[DFT (PBEsol)] MoLa₂N₂O₂ (space group P-6m2), external pressure of 10 GPa: lattice parameter a = 3.418 Å, c-axis length = 9.701 Å, crystal density = 7.336 g cm⁻³, mean nearest-neighbor separation = 2.171 Å, minimum first-shell distance around La = 2.324 Å, distance from La to its farthest first-shell neighbor = 2.535 Å
[DFT (PBE)] hexagonal-diamond Ge (space group P6₃/mmc): lattice parameter a = 4.064 Å, c-axis length = 6.699 Å, crystal density = 5.034 g cm⁻³, mean nearest-neighbor separation = 2.493 Å, minimum first-shell distance around Ge = 2.493 Å, distance from Ge to its farthest first-shell neighbor = 2.507 Å; vs experimental value: Ge (Fd-3m): density 5.4 g/cm³ (printed as specific gravity); Ge (P63/mmc): a = 3.986, c = 6.577 Å (nanostructure, synchrotron X-ray diffraction)
[DFT (PBEsol)] FePdNi6 (space group P4/mmm), +4.5% biaxial strain in the (001) plane: lattice parameter a = 3.701 Å, c-axis length = 6.647 Å, crystal density = 9.382 g cm⁻³, mean nearest-neighbor separation = 2.462 Å, minimum first-shell distance around Ni = 2.435 Å, distance from Ni to its farthest first-shell neighbor = 2.617 Å
[DFT (PBE)] MoTe₂, 2D sheet, uniaxial Δa/a_0 = +6%, with a the shortest lattice vector: lattice parameter a = 3.697 Å, cell length b = 6.265 Å, mean nearest-neighbor separation = 2.762 Å, geometric thickness (center to center of the outermost atoms) = 4.113 Å, minimum first-shell distance around Te = 2.727 Å, distance from Te to its farthest first-shell neighbor = 2.859 Å
[DFT (PBE)] TaNbN (space group P4/nmm): lattice parameter a = 3.149 Å, c-axis length = 8.012 Å, crystal density = 12.03 g cm⁻³, mean nearest-neighbor separation = 2.229 Å
[r2SCAN meta-GGA] NbPb₂ScO₆ (space group Pmm2): lattice parameter a = 4.018 Å, cell length b = 8.089 Å, crystal density = 7.731 g cm⁻³, mean nearest-neighbor separation = 2.040 Å, distance from Nb to its farthest first-shell neighbor = 2.034 Å
[DFT (PBEsol)] Co₂Ir (space group P-3m1), external pressure of 20 GPa (remark: not the ground state): lattice parameter a = 2.545 Å, c-axis length = 5.979 Å, crystal density = 15.35 g cm⁻³, mean nearest-neighbor separation = 2.416 Å, minimum first-shell distance around Ir = 2.538 Å, distance from Ir to its farthest first-shell neighbor = 2.545 Å
[r2SCAN meta-GGA] Ga₃Ti₂Hf₃ (space group P6₃/mcm), biaxial ε_∥ = +2.4%, (0001) plane: lattice parameter a = 8.010 Å, c-axis length = 5.378 Å, crystal density = 9.340 g cm⁻³, mean nearest-neighbor separation = 2.757 Å, minimum first-shell distance around Ti = 2.689 Å, distance from Ti to its farthest first-shell neighbor = 2.798 Å
[DFT (PBE)] B20 CoSi (space group P2₁3): lattice parameter a = 4.429 Å, crystal density = 6.651 g cm⁻³, mean nearest-neighbor separation = 2.316 Å; vs experimental value: a = 4.444 Å (cubic chiral B20 (FeSi type), single crystal, 300 K, single-crystal X-ray diffraction), density 6.582 g/cm³ (X-ray)
[DFT (PBEsol)] ordered Mg₀.₂Cd₀.₈Se (space group I-4m2), +1% uniaxial strain parallel to [110]: lattice parameter a = 4.307 Å, c-axis length = 30.03 Å, crystal density = 5.182 g cm⁻³, mean nearest-neighbor separation = 2.618 Å, minimum first-shell distance around Cd = 2.637 Å, distance from Cd to its farthest first-shell neighbor = 2.640 Å
[DFT (PBEsol)] Pb₂Pd (space group I4/mcm): lattice parameter a = 6.877 Å, c-axis length = 5.815 Å, crystal density = 12.58 g cm⁻³, mean nearest-neighbor separation = 2.941 Å, minimum first-shell distance around Pd = 2.908 Å, distance from Pd to its farthest first-shell neighbor = 2.957 Å; vs experimental value: a = 6.849, c = 5.833 Å (CuAl2 type, X-ray diffraction)
[DFT (PBEsol)] CrMoW₂N₄ (space group P-3m1) (remark: doubtful): lattice parameter a = 2.819 Å, c-axis length = 11.03 Å, crystal density = 12.51 g cm⁻³, mean nearest-neighbor separation = 2.118 Å, minimum first-shell distance around Cr = 2.080 Å, distance from Cr to its farthest first-shell neighbor = 2.080 Å
[rev-vdW-DF2] SiC (space group R3m): lattice parameter a = 2.862 Å, c-axis length = 38.41 Å, crystal density = 2.932 g cm⁻³, mean nearest-neighbor separation = 1.817 Å, smallest separation between any silicon atom and another atom = 1.812 Å; vs experimental value: a = 3.08, c = 37.82 Å (15R); SiC (6H, P63mc): density 3.22 g/cm³ (ceramic, 298 K, hot-pressed SiC-N grade, minor sintering additives, about 0.6 wt% O)
[DFT (PBEsol)] Ni4HfZrSi4 (space group Cmmm), -1% uniaxial strain along [010]: lattice parameter a = 5.286 Å, cell length b = 9.517 Å, c-axis length = 5.286 Å, crystal density = 7.704 g cm⁻³, mean nearest-neighbor separation = 2.366 Å, minimum first-shell distance around Zr = 2.880 Å
[DFT (PBE)] zinc blende CdS: lattice parameter a = 5.932 Å, crystal density = 4.597 g cm⁻³, mean nearest-neighbor separation = 2.569 Å, minimum first-shell distance around Cd = 2.569 Å, distance from Cd to its farthest first-shell neighbor = 2.569 Å; vs experimental value: a = 5.82 Å (zincblende, synthetic), density 4.82 g/cm³ (cubic)
[DFT (PBEsol)] SnCuAg₂ (space group Pmn2₁): lattice parameter a = 4.622 Å, cell length b = 4.988 Å, c-axis length = 5.823 Å, crystal density = 9.846 g cm⁻³, mean nearest-neighbor separation = 2.809 Å, minimum first-shell distance around Sn = 2.810 Å
[DFT (PBE)] chalcopyrite MgSiN₂ (space group I-42d), biaxial ε_∥ = +2.25%, (001) plane: lattice parameter a = 4.727 Å, c-axis length = 7.795 Å, crystal density = 3.066 g cm⁻³, mean nearest-neighbor separation = 1.858 Å, minimum first-shell distance around N = 1.766 Å, distance from N to its farthest first-shell neighbor = 1.766 Å; vs experimental value: unstrained MgSiN2 (Pna21): density 3140 kg/m³ (ceramic, 300 K)
[DFT (PBEsol)] Mo₂W₂NbTa (space group Amm2), -2% uniaxial strain parallel to [010]: lattice parameter a = 3.192 Å, cell length b = 4.428 Å, c-axis length = 13.58 Å, crystal density = 14.42 g cm⁻³, mean nearest-neighbor separation = 2.720 Å, minimum first-shell distance around Ta = 2.730 Å
[r2SCAN meta-GGA] NbBiLi₂O₆ (space group P4/m): lattice parameter a = 5.479 Å, c-axis length = 4.006 Å, crystal density = 5.685 g cm⁻³, mean nearest-neighbor separation = 2.070 Å
[DFT (PBEsol)] Ta₄CN (space group P31m), biaxial ε_∥ = -1%, (0001) plane: lattice parameter a = 5.259 Å, c-axis length = 9.882 Å, crystal density = 15.78 g cm⁻³, mean nearest-neighbor separation = 2.142 Å, minimum first-shell distance around N = 2.131 Å, distance from N to its farthest first-shell neighbor = 2.155 Å
[DFT (PBE)] GeHf₅N₈ (space group I-4), biaxial ε_∥ = -0.75%, (001) plane: lattice parameter a = 7.512 Å, c-axis length = 7.359 Å, crystal density = 8.615 g cm⁻³, mean nearest-neighbor separation = 1.990 Å, minimum first-shell distance around Hf = 2.038 Å, distance from Hf to its farthest first-shell neighbor = 2.104 Å
[DFT (PBEsol)] Co₁₁Rh (space group Pmm2), external pressure of 20 GPa: lattice parameter a = 2.435 Å, cell length b = 11.69 Å, c-axis length = 4.194 Å, crystal density = 10.45 g cm⁻³, mean nearest-neighbor separation = 2.373 Å, minimum first-shell distance around Co = 2.352 Å
[DFT (PBE)] ordered Ta₀.₂₅Nb₀.₇₅O₂ (space group C2/m), -1% uniaxial strain parallel to [100]: lattice parameter a = 9.837 Å, cell length b = 5.840 Å, c-axis length = 4.995 Å, crystal density = 6.801 g cm⁻³, mean nearest-neighbor separation = 2.026 Å, minimum first-shell distance around O = 2.015 Å
[DFT (PBE)] Ti₂ZrPb₃O₉ (space group P-3m1): lattice parameter a = 5.711 Å, c-axis length = 7.093 Å, crystal density = 7.895 g cm⁻³, mean nearest-neighbor separation = 2.109 Å
[DFT (PBE)] Co₉NbTaTi (space group P4mm), biaxial ε_∥ = +1%, (001) plane: lattice parameter a = 3.651 Å, c-axis length = 10.72 Å, crystal density = 9.905 g cm⁻³, mean nearest-neighbor separation = 2.543 Å, minimum first-shell distance around Co = 2.526 Å, distance from Co to its farthest first-shell neighbor = 2.582 Å
[DFT (PBE)] In₂Cd₃GeO₈ (space group Cm), biaxial ε_∥ = +0.75%, (001) plane: lattice parameter a = 18.46 Å, cell length b = 3.426 Å, c-axis length = 6.302 Å, crystal density = 6.440 g cm⁻³, mean nearest-neighbor separation = 2.066 Å, minimum first-shell distance around O = 1.791 Å
[DFT (PBEsol)] Ni₇La₂ (space group R-3m), biaxial ε_∥ = +2%, (0001) plane: lattice parameter a = 5.050 Å, c-axis length = 35.73 Å, crystal density = 8.695 g cm⁻³, mean nearest-neighbor separation = 2.532 Å, minimum first-shell distance around Ni = 2.420 Å, distance from Ni to its farthest first-shell neighbor = 2.865 Å; vs experimental value: unstrained Ni7La2 (Ce2Ni7 type, P63/mmc): density 8.36 g/cm³ (X-ray density, X-ray powder diffraction)
[r2SCAN meta-GGA] ordered Si₀.₅Ge₀.₅ (space group Cm): lattice parameter a = 20.38 Å, cell length b = 3.923 Å, c-axis length = 5.544 Å, crystal density = 3.921 g cm⁻³, mean nearest-neighbor separation = 2.386 Å, lattice parameter β (conventional cell) = 105.8 deg
[PBE+U] K3MnF5 (space group P4/mbm): lattice parameter a = 7.143 Å, c-axis length = 6.584 Å
[DFT (PBEsol)] rhombohedral perovskite AlBiO₃, external pressure of 5 GPa: lattice parameter a = 5.327 Å, c-axis length = 13.09 Å, crystal density = 8.795 g cm⁻³, mean nearest-neighbor separation = 1.969 Å, minimum first-shell distance around Al = 1.874 Å, distance from Al to its farthest first-shell neighbor = 1.941 Å; vs experimental value: AlBiO3 (R3c) at ambient pressure: a = 5.375, c = 13.391 Å (powder); AlBiO3 (perovskite, R3c) at ambient pressure: density 8.201 g/cm³ (from unit-cell volume)
[DFT (PBEsol)] NiPtFe₂ (space group Pmmm): lattice parameter a = 2.613 Å, cell length b = 3.614 Å, c-axis length = 5.151 Å, crystal density = 12.48 g cm⁻³, mean nearest-neighbor separation = 2.481 Å
[DFT (PBEsol)] GeSi₂O₆ (space group C222), +3% uniaxial strain parallel to [001]: lattice parameter a = 5.087 Å, cell length b = 8.913 Å, c-axis length = 5.839 Å, crystal density = 2.820 g cm⁻³, mean nearest-neighbor separation = 1.633 Å, minimum first-shell distance around O = 1.617 Å